r2SCAN+D3(BJ) run on TiHf2Se3Te3 (P3m1), Sb_Te center (site 1 of 3), 1 out of 12 finished: cell length a = 3.770 Å, c = 19.53 Å, mean dopant-site bond length (CN = 3) = 2.922 Å, relative change in volume per atom = -0.578 %
PBEsol run on Ru2Co5Ni3 (P3m1), Fe substituting for Co (next to 9 Co and 3 Ru), 6.67% Fe finished: cell length a = 2.536 Å, c = 19.99 Å, mean dopant-site bond length (CN = 12) = 2.506 Å, relative change in volume per atom = 0.129 %
r2SCAN run on Mg8Ag2In (Imm2), Ga substituting for In, 1 in 4 finished: cell length a = 4.688 Å, b = 14.07 Å, c = 6.971 Å, mean dopant-site bond length (CN = 9) = 2.864 Å, relative change in volume per atom = -0.885 %
r2SCAN run on r-Al2Ti, Mg_Ti center, doped with 12.5% magnesium finished: cell length a = 3.965 Å, c = 24.28 Å, mean dopant-site bond length (CN = 12) = 2.853 Å, relative change in volume per atom = 1.258 %
r2SCAN run on α-V2O5, P_O center (1-fold site), 1 out of 20 finished: cell length a = 3.521 Å, b = 12.17 Å, c = 4.359 Å, d_avg (doped site to nearest atom) = 1.511 Å, relative change in volume per atom = 4.669 %
r2SCAN+D3(BJ) run on Nb2CSe2 (P-3m1) finished: cell length a = 3.317 Å, c = 9.030 Å, volumetric mass density = 6.865 g/cm³, nearest-neighbor distance averaged over all atoms = 2.391 Å, avg. interlayer spacing = 9.030 Å
r2SCAN run on WV4Ti (F-43m), Cr_W center, 1 out of 4 finished: cell length a = 6.987 Å, mean dopant-site bond length (CN = 16) = 2.915 Å, relative change in volume per atom = -0.869 %
r2SCAN run on Y4Ge7 (P21) finished: cell length a = 5.858 Å, b = 11.76 Å, c = 7.410 Å
PBEsol run on Np2Ni2In (P4/mbm) (remark: not the ground state) finished: cell length a = 7.020 Å, c = 3.729 Å, volumetric mass density = 12.76 g/cm³, nearest-neighbor distance averaged over all atoms = 2.723 Å, min. internuclear distance = 2.673 Å
r2SCAN run on CuCaO2 (P4/mmm) finished: cell length a = 3.843 Å, c = 3.172 Å, volumetric mass density = 4.808 g/cm³, nearest-neighbor distance averaged over all atoms = 2.064 Å, mean bond length at the Cu site for 4-fold coordination = 1.921 Å [lab value: a = 3.85, c = 3.16 Å (tetragonal)]
r2SCAN run on SnPb4Se4Te (Cm), Al_Pb center (site 2 of 4), 1 out of 12 finished: cell length a = 7.584 Å, b = 4.360 Å, c = 17.95 Å, mean dopant-site bond length (CN = 6) = 2.674 Å, relative change in volume per atom = -2.159 %
r2SCAN run on Tl5Te3 (I4/mcm) finished: cell length a = 9.040 Å, c = 12.88 Å [lab value: a = 8.929, c = 12.607 Å (tetragonal, 298 K)]
r2SCAN run on Sr2BiNbO6 (R3) finished: cell length a = 5.883 Å, c = 15.53 Å
r2SCAN run on Ca2PdH4 (I4/mmm), Ag substituting for Pd, 1 in 5 finished: cell length a = 3.562 Å, c = 13.90 Å, mean dopant-site bond length (CN = 2) = 1.677 Å, relative change in volume per atom = 1.273 %
PBEsol run on TiBaF6, (11-20) slab, ~7 Å thick finished: cell length a = 4.889 Å, b = 6.409 Å, nearest-neighbor distance averaged over all atoms = 1.969 Å, thickness between the outermost atoms = 6.377 Å
PBEsol run on Ga3PtFe2U3 (P3) finished: cell length a = 6.559 Å, c = 4.009 Å
HSE06 run on LaOAt, S_O center in a sheet, 1 out of 8 finished: cell length a = 4.245 Å, thickness between the outermost atoms = 6.505 Å, mean dopant-site bond length (CN = 4) = 2.641 Å, per-atom area change ΔA/A_0 = 3.598 %
HSE06 run on CaBaO2 (Pnma) finished: cell length a = 6.248 Å, b = 3.708 Å, c = 12.13 Å, volumetric mass density = 4.947 g/cm³, nearest-neighbor distance averaged over all atoms = 2.407 Å, min. internuclear distance = 2.294 Å
r2SCAN run on calcite-type TiBO3 finished: cell length a = 4.672 Å, c = 14.84 Å [lab value: a = 4.672, c = 14.949 Å (diffraction)]
r2SCAN run on Ga2Os (Fddd) finished: cell length a = 4.718 Å, b = 8.257 Å, c = 8.705 Å, volumetric mass density = 12.91 g/cm³, nearest-neighbor distance averaged over all atoms = 2.568 Å, min. internuclear distance = 2.568 Å
r2SCAN run on Al4In2AsSb5 (P1) finished: cell length a = 4.378 Å, b = 7.234 Å, c = 11.59 Å
r2SCAN run on ZnAgSc4 (P4/mmm) finished: cell length a = 3.292 Å, c = 11.85 Å
r2SCAN run on CoPt2Ni (Pmm2) finished: cell length a = 2.668 Å, b = 3.730 Å, c = 5.338 Å, volumetric mass density = 15.87 g/cm³, nearest-neighbor distance averaged over all atoms = 2.527 Å, min. internuclear distance = 2.524 Å
r2SCAN run on ZnNiBe6 (R-3m), Fe_Be center (next to 10 Be, 1 Ni and 3 Zn), 1 out of 24 finished: cell length a = 3.698 Å, c = 18.27 Å, mean dopant-site bond length (CN = 14) = 2.454 Å, relative change in volume per atom = 1.629 %